| compound | space group | observed | method | ΔE_f [eV/atom] |
|---|---|---|---|---|
| Y2Fe7 | R-3m | - | r2SCAN | 0.0 |
| triclinic Mn4O7F | P1 | - | r2SCAN+U | -1.9 |
| Ba5PtSb2 | Pnma | - | r2SCAN+rVV10 | -1.1 |
| triclinic TlAg4F7 | P-1 | - | r2SCAN | -1.4 |
| trigonal Cs3AcSb2O8 | P-3m1 | - | r2SCAN | -2.0 |
| hexagonal Ti4ZnAlO2 | P-6m2 | - | r2SCAN | -1.5 |
| hexagonal NbMoRh6 | P-6m2 | - | r2SCAN | -0.4 |
| tetragonal ordered Zr0.5Ti0.5V2 | I-4m2 | - | r2SCAN | 0.1 |
| monoclinic Na2Pb3ThTe6 | C2/m | - | r2SCAN+rVV10 | -0.9 |
| triclinic La4Co3CrO12 | P-1 | - | r2SCAN+U | -2.7 |
| LaYBC2 | I4mm | - | r2SCAN | -0.5 |
| monoclinic Ti8RhBi2 | C2/m | - | r2SCAN | -0.2 |
| monoclinic CsTl3In2Cl6 | C2/m | - | r2SCAN+rVV10 | -1.3 |
| orthorhombic CsBaInF6 | Imma | - | r2SCAN | -3.3 |
| tetragonal Mn3Rh5B2 | P4/mbm | - | r2SCAN | -0.5 |
| BaAu2Zn2 | I4/mmm | - | r2SCAN | -0.5 |
| tetragonal Mn5SiB2 | I4/mcm | - | r2SCAN | -0.3 |
| monoclinic K2UNp2Te6 | C2/m | - | r2SCAN+rVV10 | -1.3 |
| cubic LiCeIrH6 | F-43m | - | r2SCAN | -0.5 |
| trigonal TmAgP2Se6 | P-31c | - | r2SCAN+rVV10 | -0.7 |
| triclinic Cs2TeSe8 | P-1 | - | r2SCAN+rVV10 | -0.5 |
| NaLiPbF6 | P-31c | - | r2SCAN | -2.6 |
| VAsTe4 | C2/m | - | r2SCAN+rVV10 | -0.2 |
| trigonal CaZn2As2 | P-3m1 | - | r2SCAN | -0.8 |
| K2HfGe2O7 | C2/c | - | r2SCAN | -2.4 |
| monoclinic Ba2Pd2Zn | C2/c | - | r2SCAN | -0.5 |
| orthorhombic Hf2ZrN | Pnna | - | r2SCAN | -1.0 |
| orthorhombic Sc3Fe2Ga6 | Pnma | - | r2SCAN | -0.5 |
| fülöppite (Pb3Sb8S15) | - | - | r2SCAN+rVV10 | -0.4 |
| TlPaBr6 | C2/m | - | r2SCAN+rVV10 | -1.4 |
| hexagonal Ba2Si | P-62m | Ba2Si (Pnma): formation enthalpy = -107 kJ/mol (powder, Knudsen effusion vapour pressures) | r2SCAN | -0.4 |
| FrAgS | Cmcm | - | r2SCAN+rVV10 | -0.8 |